DFT results

w-BN by LDA => heat of formation -1.6 eV atom⁻¹ [experiment: formation enthalpy -263.2 kJ/mol (powder, 298.15 K, fluorine bomb calorimetry)]
K4NaMnO4 (space group Pmmn) by PBE+U => theoretical band gap on the k-point mesh, which may exceed the true gap (0 if below 0.1 eV) 1.20 eV
Zr2AlC MAX phase (space group P63/mmc), -1% equibiaxial strain in (0001) by r2SCAN+rVV10 => DOS within ~0.2 eV of EF 0.310 states/eV per atom
Pb2AlNbO6 (space group P4/mmm) by PBE => volume 13 Å^3/atom